Simulation summary

WC predicts that antiperovskite CInNi3 has a V/N of 11.2 Å³ per atom.
rVV10 gives Br6Cu2Mo (R-3) ((0001)-plane biaxial strain: -1.2%) a V/N of 25.7 Å³ per atom.
PBEsol predicts that CsH4KRb2 (P4/mmm) ((001)-plane biaxial strain: -3%) has a V/N of 25.3 Å³ per atom.
r2SCAN gives Br5GaRb4 (I4) a V/N of 39.7 Å³ per atom.
BEEF-vdW gives Br2FLa (P63/mmc) (uniaxial strain ∥ [11-20]: +1.5%) a V/N of 29.3 Å³ per atom.
N12 gives TaNb2Mo2Rh (I4mm) (at 4 GPa) a V/N of 16.0 Å³ per atom.
PBEsol predicts that IrRh2 (I4/mmm) has a V/N of 13.7 Å³ per atom.
HISS gives ordered Ba0.5Ca1.5Zn (P4mm) a V/N of 34.7 Å³ per atom.
PET-MAD-S 1.6+D3(BJ) (machine-learned potential) predicts that Al2CuNaSe4 (I-4) has a V/N of 23.5 Å³ per atom.
OFR2 gives As4CuZr2 (P-4m2) a V/N of 18.2 Å³ per atom.
PBEsol+D3(BJ)+U predicts that Hg2MgSe5Zn2 (Imm2) has a V/N of 24.7 Å³ per atom.
r2SCAN predicts that Nb2Ta3V (R-3m) has a V/N of 17.9 Å³ per atom.
GFN1-xTB (tight binding) predicts that Al4As2InP3 (R3m) (under 1.5 GPa pressure) has a V/N of 22.0 Å³ per atom.
MEAM (force field) predicts that aluminum nitride (AlN) (F-43m) ((001)-plane biaxial strain: +3%) has a V/N of 10.5 Å³ per atom. Measurements on unstrained AlN (P63mc) find a volume of 10.43 Å³/atom (diffraction).
r²SCAN+rVV10 predicts that Pb2S3Sn2Te (Amm2) has a V/N of 26.7 Å³ per atom.
MACE-MPA-0 (machine-learned potential) gives Au2Ba2Sn (Immm) ((100)-plane biaxial strain: +3%) a V/N of 32.3 Å³ per atom.
PET-OMAD-S (machine-learned potential) gives AlGa3N2P2 (Cmm2) a V/N of 15.2 Å³ per atom.
HSE06 predicts that AlB2-type NbB2 (P6/mmm) has a V/N of 9.1 Å³ per atom.
HSE06 predicts that AuGaSTe (I212121) has a V/N of 25.6 Å³ per atom.
MACE-MPA-0 (machine-learned potential) gives Fe2Mn2PdPt (P2/m) (remark: not the ground state) a V/N of 13.7 Å³ per atom.
PBEsol gives HfCoNiSi3 (R3m) (at 8 GPa) a V/N of 13.7 Å³ per atom.
rMS-RPBEl predicts that CdPb4Te5 (I4/mmm) has a V/N of 33.5 Å³ per atom.
revTPSS gives beryllium (Be) (P63/mmc) a V/N of 7.9 Å³ per atom. In experiments on Be (P63/mmc), the volume is 8.11 Å³/atom (diffraction).
revTPSS gives MoZn4Zr (F-43m) a V/N of 14.3 Å³ per atom.